Computed values

Calculations on Cu substituting for Zn (14-fold site) in Ir4Zn3Si [I4/mmm] (1 in 12) with GGA-PBEsol yield a substitutional energy of 0.90 eV.

With GGA-PBEsol, we obtain for NaCl-type CuO a volume per atom of 9.1 Å³/atom. Experiment gives CuO (C2/c) a volume of 10.13 Å³/atom (diffraction).

With rVV10, we obtain for a Ca-on-In substitution (Ca_{In}) (3-fold site) in In3Se4 [R-3m] (substitution level 1/12) (remark: doubtful) a substitutional energy of -2.52 eV.

With MACE-MPA-0 (machine-learned potential), we obtain for ordered BaN3Br0.5Cl0.5 [Pm] a Voigt–Reuss–Hill shear modulus of 19.69 GPa, a Young's modulus E in the Hill approximation of 51.17 GPa, a frequency of the highest optical mode at Γ in the computed cell of 2213 cm⁻¹, a mixing energy relative to BaN3Cl and BaN3Br in the P21/m structure of 5.208 meV/atom, a VRH Poisson's ratio of 0.299 and a speed of sound (longitudinal, polycrystalline) of 4.282 km/s.

Calculations on a neutral Ba-on-Ca antisite defect (Ba_{Ca}) in BaCa2Br6 [P-31m] (27 atoms per supercell) with HSE yield a computed largest spacing between adjacent energy levels near the Fermi level of 5.936 eV and a computed highest occupied to lowest unoccupied eigenvalue gap of 5.936 eV.

Calculations on a neutral H interstitial in FrNaH2 [P4/nmm] (32-atom cell) with r2SCAN+rVV10 (remark: doubtful: the cell's symmetry or starting geometry may have kept it from a lower structure) yield a net spin magnetisation per cell of 1 μB and a largest local magnetic moment (spin contribution) of 0.693 μB.

With r²SCAN, we obtain for Ca9Mg9Pd16Au2Si18 [Cm] (short dopant–dopant distance) a d_min(Au–Au) of 3.810 Å.

With r²SCAN, we obtain for CdHgS2 [Pna21] a length of lattice vector a of 7.239 Å, a cell parameter along the b axis of 8.348 Å and a lattice parameter c of 6.809 Å.

With HSE, we obtain for Rb2PtH6 [Fm-3m] a formation enthalpy of -0.45 eV/atom.

With GGA-PBEsol, we obtain for a Pd-on-Ni substitution (Pd_{Ni}) (11-fold site) in YNi2Zn [Pmma] (Pd doping level: 12.5%) a N(E) within ~0.4 eV of E_F of 0.694 states/eV per atom.

With GGA-PBEsol, we obtain for a N-on-P substitution (N_{P}) (site 3 of 4) in AlB3P4 [R3m] (substitution level 1/16) a substitutional energy of -2.46 eV.

With vdW-DF2, we obtain for a two-dimensional crystal of NbWTe4 [Cm] (1-layer) a N(E) within ~0.2 eV of E_F of 0.702 states/eV per atom.

With GGA-PBEsol, we obtain for Fe2Sc4Si3Ge [Cm] a formation enthalpy of -0.76 eV/atom.

With r²SCAN, we obtain for a neutral Mo-on-Nb antisite in NbMo6 [R-3] (35-atom cell, Nb-rich) a ΔE_f of 0.31 eV.

Calculations on V4AgAuS8 [Cm] with PET-MAD-S 1.6 (machine-learned potential) yield a transverse acoustic velocity v_T in polycrystalline form of 2.437 km/s and an elastic Debye temperature θ_D of 303.3 K.

With GGA-PBEsol, we obtain for a Mn-on-Co substitution (Mn_{Co}) in Sc3Co2Ga [P4/mmm] (substitution level 1/8) (remark: doubtful) a net spin magnetisation per cell of 1.516 μB.

With GGA-PBEsol, we obtain for a neutral Nb-on-Rh antisite in Nb3Rh [Fm-3m] (32-atom cell) a N(E) within ~0.4 eV of E_F of 0.723 states/eV per atom.

Calculations on a P-on-Se substitution (P_{Se}) (site 3 of 4) in a sheet of VPtSe4 (P doping level: 12.5%) with HSE yield an IP of 5.44 eV.

With r²SCAN, we obtain for In2AlN2As(100) surface [Imm2] (3.7 Å slab) a surface energy of 0.67 J m⁻².

With r2SCAN+rVV10, we obtain for a Zn-on-Ga substitution (Zn_{Ga}) (6-fold site) in a sheet of Ga2S3 (substitution level 1/16) (remark: doubtful) a net spin magnetisation per cell of 0.333 μB and a largest local magnetic moment (spin contribution) of 0.054 μB.

Calculations on a slab model of the (100) surface of BeZn2Te3 (thickness ≈ 8 Å, indexed as {110} in the underlying cubic cell, Se substituted for the outermost Te) with HISS yield a computed min. direct gap of 3.034 eV.

Calculations on HfNb2Si2(101) surface [P4/mbm] (10.8 Å slab) with GGA-PBEsol yield a N(E) within ~0.2 eV of E_F of 0.567 states/eV per atom.

Calculations on ordered AlP0.8Sb0.2 [I-4] with SCAN+rVV10 yield a computed electronic band gap of 1.66 eV.

With mBEEF, we obtain for Hf4NbC5 [I4/m] a N(E) within ~0.2 eV of E_F of 0.184 states/eV per atom.